Computed values

r²SCAN run on tetragonal SrRh₂P₂ (I4/mmm), spin-unpolarized finished: formation energy = -1.05 eV per atom
HSE run on tetragonal CdMnSe₂ (P-4m2) finished: calculated least direct gap = 2.43 eV
r²SCAN run on cubic Rb₂KTlF₆ (Fm-3m) finished: net magnetic moment = 0.00 μB per atom
HSE run on tetragonal Zn₂TlSb₂ (I4cm) finished: calculated band gap = 0.00 eV
r²SCAN run on tetragonal Ba₂Zn₂As₂O (P-4m2) finished: net magnetic moment = 0.00 μB per atom
GGA-PBEsol run on tetragonal KIr₂As₂ (I4/mmm) finished: product of λ and the phonons' mean square energy = 80 meV², logarithmic mean energy of the phonons that couple = 12.5 meV
r²SCAN run on hexagonal YPd₃H (P6₃/mmc) finished: calculated band gap = 0.00 eV
r2SCAN+rVV10 run on Li2TiSe3 (C2/m) finished: density = 4.39 g/cm³, energy above competing phases = -5 meV/atom, cohesive energy = 4.08 eV/atom
r²SCAN run on rhombohedral PbTa₂V₂O₁₁ (R-3m) finished: net magnetic moment = 0.00 μB per atom
GGA-PBEsol run on orthorhombic PdGe₂ (Pnnm) finished: volume = 17.2 Å³ per atom
r²SCAN run on orthorhombic copper antimony disulphide (CuSbS₂) (Cmc2₁) finished: formation energy = -0.28 eV per atom [observed: CuSbS2 (Pnma): formation enthalpy = -119 kJ/mol (298 K, EMF)]
HSE run on tetragonal BeGeN₂ (P-4m2) finished: formation energy = -0.68 eV per atom
r2SCAN+rVV10 run on Ba2CdCl6 (P-62m) finished: volume = 25.6 Å³ per atom
r²SCAN run on CeRuPN (P4/nmm) finished: volume = 16.4 Å³ per atom
r2SCAN+rVV10 run on 2H-gallium monosulfide finished: calculated Kane energy of the transition across the least direct gap = 2.72 eV
r²SCAN run on pyrite-type plumbic oxide (Pa-3) finished: density = 10.28 g/cm³, energy above competing phases = 35 meV/atom, cohesive energy = 3.76 eV/atom, states at Fermi level = 0.04 per eV per atom [observed: PbO2 (P42/mnm): density = 9.38 g/cm³ (298 K), cohesive energy = 232 kcal/mol]
the Bethe-Salpeter equation (on r2SCAN's bands) run on PbFCl-type calcium hydride chloride finished: binding energy of the lowest singlet exciton by the Bethe-Salpeter equation = 0.533 eV, height of the first bright exciton above the lowest singlet = 0.000 meV, separation of the lowest singlet from the first that isn't dark = 0.000 meV, total oscillator strength of the first bright exciton = 0.96 per nm³, best-polarised oscillator strength of the first bright exciton = 2.9 per nm³, height of the lowest singlet exciton above the lowest triplet = 397.9 meV
r²SCAN run on BeNH (Pmn21) finished: net magnetic moment = 0.00 μB per atom
r²SCAN run on rhombohedral Li₅Rh₂AlSi₂ (R3m) finished: net magnetic moment = 0.00 μB per atom
r²SCAN run on tetragonal PrB₂C₂ (P4/mbm) finished: volume = 11.3 Å³ per atom [observed: volume = 11.07 Å³/atom (diffraction)]
r²SCAN run on cubic ScMg₇ (Im-3m) finished: density = 1.97 g/cm³, energy above competing phases = 16 meV/atom, cohesive energy = 2.00 eV/atom, states at Fermi level = 0.48 per eV per atom
DD-r2SCANH run on coesite (silicon(IV) oxide) finished: excess of the least direct gap over the band gap by DD-r2SCANH = 0.20 eV
r2SCAN+rVV10 run on cubic NH₄NaI₂ (F-43m) finished: density = 3.37 g/cm³, energy above competing phases = 59 meV/atom, cohesive energy = 2.96 eV/atom
r2SCAN+rVV10 run on orthorhombic Na₂CuSb (Cmcm) finished: calculated band gap = 0.64 eV